[GGA-PBE] bcc elemental potassium: volume = 73 Å³ per atom [experimental value: volume 75.62 Å³/atom (diffraction)]
[PET-OMat-S (machine-learned potential)] Bi3Sb2Te5 (R-3m, #166), at 6 GPa: volume = 29 Å³ per atom
[GGA-PBE] BaSrHf2O6 (Pmm2): volume = 15 Å³ per atom
[GGA-PBEsol] rock-salt TiC (Fm-3m), at 12 GPa: volume = 9 Å³ per atom [experimental value: TiC (Fm-3m) at ambient pressure: volume 10.13 Å³/atom (diffraction)]
[r2SCAN+rVV10] ordered PbSi0.5Ge0.5N2 (P3m1, #156): volume = 16 Å³ per atom
[MACE-MPA-0 (machine-learned potential)] CoSi (cobalt monosilicide) (Pmmn, #59): volume = 11 Å³ per atom
[GGA-PBE] Mo2Cr3Ge3C (P6_3/mcm, #193): volume = 13 Å³ per atom
[DFT-LDA] CdI2-type hafnium(IV) sulfide: volume = 21 Å³ per atom
[MACE-MPA-0 (machine-learned potential)] titanium niobium oxide (TiNbO4) (Pca2_1, #29): volume = 12 Å³ per atom
[MACE-MPA-0 (machine-learned potential)] barium tin titanium oxide (Ba2SnTiO6) (Fm-3m, #225), +1% uniaxial strain along [001]: volume = 14 Å³ per atom
[PET-OMat-S (machine-learned potential)] orthorhombic LaInO3 (Pnma): volume = 14 Å³ per atom [experimental value: volume 13.97 Å³/atom (295 K, diffraction)]
[PET-OMat-S (machine-learned potential)] Fe2CoPt (Pmmm) (remark: doubtful: it relaxed to a cell whose proportions differ from the given one's by over 8%): volume = 13 Å³ per atom
[GGA-PBE] InVO4 (indium orthovanadate) (Cmmm, #65): volume = 12 Å³ per atom [experimental value: InVO4 (Cmcm): volume 13.53 Å³/atom (diffraction)]
[MACE-MPA-0 (machine-learned potential)] Ru-Cu-Al compound RuCuAl4 (P4/mmm, #123): volume = 17 Å³ per atom
[PET-OMat-S (machine-learned potential)] ordered Cs0.5Rb0.5PbCl3 (P4/mmm, #123): volume = 37 Å³ per atom
[r2SCAN meta-GGA] ordered Mg0.75Zn0.25O (Cmmm, #65): volume = 9 Å³ per atom